With r2SCAN, we obtain for monoclinic Na5(N3)Cl4 (C2/m) a volume per atom of 19.8 A^3/atom.
Calculations on tetragonal Mg4PdPt4 (I4/mmm) with r2SCAN yield a volume per atom of 15.4 A^3/atom.
Calculations on monoclinic Ag10CdSb (C2/m) with r2SCAN yield a volume per atom of 18.4 A^3/atom.
With r2SCAN, we obtain for hexagonal LiTm2AsS2 (P63/mmc) a volume per atom of 21.2 A^3/atom.
With r2SCAN+rVV10, we obtain for tetragonal Hf2Bi (I4/mmm) a volume per atom of 22.9 A^3/atom.
Experimentally, K3YV2O8 (P-3m1) has a volume of 16.37 Å³/atom (293 K, diffraction). Calculations on K3YV2O8 (P-3m1) with r2SCAN yield a volume per atom of 16.3 A^3/atom.
Calculations on Cs2WO4 (Pnma) with r2SCAN yield a volume per atom of 23.5 A^3/atom.
In experiments on USb2 (P4/nmm), the volume is 26.59 Å³/atom (diffraction). With r2SCAN, we obtain for tetragonal USb2 (P4/nmm) a volume per atom of 28.0 A^3/atom.
Calculations on orthorhombic ThPtZn (Pnma) with PBEsol yield a volume per atom of 20.2 A^3/atom.
Calculations on TlInCl6 (P312) with r2SCAN+rVV10 yield a volume per atom of 27.1 A^3/atom.
As measured, NiAl (Pm-3m) has a volume of 11.96 Å³/atom (diffraction). Calculations on B2 NiAl (Pm-3m) with PBEsol yield a volume per atom of 11.7 A^3/atom.
With r2SCAN+rVV10, we obtain for monoclinic BPSe2S2 (C2) a volume per atom of 23.5 A^3/atom.